PtS-type PtO
functional: r²SCAN+rVV10
volumetric mass density: 13.76 g/cm3
energy above the lowest-energy combination of other phases: 108 meV atom⁻¹
E_coh: 4.90 eV/atom
N(EF): 0.12 per eV per atom
lab value: density = 14.1 g/cm³ (tetragonal, 298 K)

MnGeTe2 [P4/mmm]
functional: r²SCAN+rVV10
E_form: -0.3 eV/atom

MoSe2:Ta ([Ta] = 10^20.55 cm⁻³, growth temperature 1100 °C, anion share 0.7)
functional: our DFT code (r²SCAN)
log10 of the hole concentration in cm⁻³: 20.55
solid solubility as log10(atoms/cm³): 20.98
supersaturation of the dopant: -0.289 eV

trigonal Ga11As9Te2 [P3m1]
functional: r²SCAN
magnetic moment: 0.0 Bohr magnetons per atom

Zn2SnS4 [I-42m], (101) surface
functional: r²SCAN+rVV10
VBM depth below vacuum: 6.6 eV

hexagonal SmNiSb [P63/mmc], (10-12) surface plane
functional: learned potential, on a structure that it relaxed and DFT didn't
carbon adsorption energy predicted by a machine-learning interatomic potential on a structure optimised by the potential rather than by DFT: 2.32 eV
CH3 adsorption energy E_ads by machine-learned force field (MLFF-optimised geometry, not re-optimised with DFT): -0.07 eV
E_ads(C) − E_ads(CH3) (ML potential energies and geometry, not DFT-relaxed): 2.38 eV

tetragonal ThPt2 [I4/mmm]
functional: r²SCAN+rVV10
volumetric mass density: 16.57 g/cm3
energy above the lowest-energy combination of other phases: -68 meV atom⁻¹
E_coh: 7.53 eV/atom
N(EF): 0.29 per eV per atom

cubic YPt [Pm-3m]
functional: r²SCAN
magnetic moment: 0.0 Bohr magnetons per atom

Sr2AlH4I3 [Pc]
functional: r²SCAN+rVV10
volumetric mass density: 3.63 g/cm3
E_coh: 3.13 eV/atom

1T-MoS2 [P-3m1]
functional: r²SCAN+D4
interlayer sliding barrier: 1.84 meV/Å^2
barrier height for layer gliding (at the higher-barrier gap where there are two): 1.84 meV/Å^2

chalcopyrite CuAlS2 [I-42d]
functional: r²SCAN
bulk modulus B: 88 GPa
lab value: bulk modulus = 99 GPa (300 K, X-ray diffraction under pressure)

BaAg2Al2 [I4/mmm], (001) surface
functional: PBE
work function: 1.9 eV

orthorhombic TlCaI3 [Pnma], sodium on the calcium site
functional: r²SCAN+rVV10
emission linewidth at RT: 0.50 eV
defect electron-phonon coupling strength (Huang-Rhys S): 60.6

tetragonal BaAl2 [P4/nmm]
functional: PBE
E_form: -0.3 eV/atom

10 µm thick 3C-SiC layer doped at 2 × 10¹⁵ cm⁻³
functional: VASP (PBE)
reverse bias at breakdown: 759 V
electron drift velocity vn at electrical breakdown: 1.58 10⁷ cm/s
threshold energy for hole-initiated impact ionization: 2.65 eV

RbScS2 [R-3m]
functional: r²SCAN+rVV10
E_form: -2.0 eV/atom